Computed values

## monoclinic TiSi₂O₆ (C2, No. 5), +1.6% biaxial strain parallel to (001)
HSEsol results
calculated VBM–CBM gap: 6.00 eV

## orthorhombic CdZnBr₂I₂ (Pmm2, No. 25)
HSE06@PBE results
calculated Eg (direct): 3.004 eV

## tetragonal Pt₄CuAl₁₀ intermetallic (I4/mmm, No. 139), uniaxially strained by -2.4% along [110]
PBE results
electronic density of states near the Fermi level (within about 0.4 eV): 0.367 states/eV per atom
elastic strain energy: 2.985 meV atom⁻¹
σ_uniaxial (tensile > 0): -2.436 GPa

## Nb4AsP3 (Cm), +2% biaxial strain in the (001) plane
LDA results
remark: doubtful
electronic density of states near the Fermi level (within about 0.2 eV): 0.163 states/eV per atom

## SrMn2B2O7 (R32)
PBE+U results
average volume per atom: 16.0 Å3/atom

## tetragonal HgZnSb (mercury zinc antimonide) (P4/nmm, No. 129)
PBE results
lowest Γ-point phonon frequency excluding acoustic modes (imaginary reported as negative): 16.51 cm-1

## TaNbO5 (P21/m), +2.4% biaxial strain in the (001) plane
PBEsol results
maximum first-shell Ta–neighbour separation r_max: 2.119 Å
out-of-plane strain ε⊥ for the (001) orientation: -1.456 %

## TaTe₂ (tantalum telluride), 2D form
PBE results
remark: without LO-TO splitting
highest Γ-point phonon frequency: 217 cm-1

## rhombohedral InAlS₃ (indium aluminum sulfide) (R3c, No. 161)
PBEsol results
unit-cell parameter a: 6.297 Å
unit cell dimension c: 16.81 Å
density: 4.106 g/cm3
average nearest-neighbor distance ⟨dNN⟩: 2.421 Å
minimum first-shell distance around S: 2.395 Å
maximum first-shell S–neighbour separation r_max: 2.683 Å

## tetragonal Ba₂AlSbO₆ (P4/mmm, No. 123)
r2SCAN+D3(BJ)-ATM results
lowest Γ-point phonon frequency excluding acoustic modes (imaginary reported as negative): 116.5 cm-1

## rhombohedral Al₂PAs (R3m, No. 160), uniaxially strained by +1.5% along [0001]
PBEsol results
unit-cell parameter a: 3.929 Å
unit cell dimension c: 19.61 Å
density: 3.038 g/cm3
average nearest-neighbor distance ⟨dNN⟩: 2.403 Å
minimum first-shell distance around As: 2.437 Å
maximum first-shell As–neighbour separation r_max: 2.476 Å

## rhombohedral Ga₂AlN₃ (gallium aluminum nitride) (R3, No. 146)
PBE results
unit-cell parameter a: 5.520 Å
unit cell dimension c: 15.53 Å
density: 5.068 g/cm3
average nearest-neighbor distance ⟨dNN⟩: 1.929 Å

## ilmenite-type LiTaO₃, +1.8% [112̄0]/[0001] shear strain
r2SCAN+rVV10 results
calculated VBM–CBM gap: 4.91 eV
experiment: unstrained LiTaO3 (R3c): band gap = 4.7 eV

## rhombohedral PdAu intermetallic (R3̄m, No. 166)
r2SCAN results
remark: doubtful
electronic density of states near the Fermi level (within about 0.2 eV): 0.571 states/eV per atom

## PdAg3 (Cmmm)
PET-OMat-S (machine-learned potential) results
lowest Γ-point phonon frequency excluding acoustic modes (imaginary reported as negative): 72.53 cm-1

## δ-TaN (Fm-3m)
PBE results
B0: 334 GPa
experiment: TaN (P-6m2): bulk modulus = 369 GPa (powder, synchrotron XRD in a diamond anvil cell to 41 GPa)

## cubic HfMoCo₄ intermetallic (F4̄3m, No. 216)
PET-OMat-S (machine-learned potential) results
B0: 180 GPa

## orthorhombic Ag₅CuSn₂ intermetallic (Pmm2, No. 25), uniaxially strained by +2.4% along [100]
PBE results
electronic density of states near the Fermi level (within about 0.2 eV): 0.272 states/eV per atom
elastic strain energy: 2.135 meV atom⁻¹
σ_uniaxial (tensile > 0): 1.482 GPa

## rhombohedral Ga₄AlP₂As₃ (R3m, No. 160), +0.5% biaxial strain parallel to (0001)
LDA results
average volume per atom: 21.3 Å3/atom

## orthorhombic Sr₂ZrTiO₆ (strontium zirconium titanium oxide) (Amm2, No. 38)
PBEsol results
remark: doubtful
reciprocal of the direction-averaged inverse hole effective mass: 1.313 m_0

## Se (P3121), +3.6% shear strain between [0001] and [11-20]
PBE+D3(BJ) results
lowest Γ-point phonon frequency excluding acoustic modes (imaginary reported as negative): 124.4 cm-1

## delta-MoN (P6₃mc, No. 186)
PET-OMat-S (machine-learned potential) results
average volume per atom: 10.1 Å3/atom
experiment: volume = 10.01 Å³/atom (diffraction)

## trigonal NbZrC (niobium zirconium carbide) (P3m1, No. 156)
r2SCAN results
electronic density of states near the Fermi level (within about 0.2 eV): 0.967 states/eV per atom
mean carrier speed at the Fermi energy: 2.839 10⁵ m/s

## rhombohedral CaMg₄Nd intermetallic (R3m, No. 160)
SevenNet-l3i5 (machine-learned potential) results
average volume per atom: 27.8 Å3/atom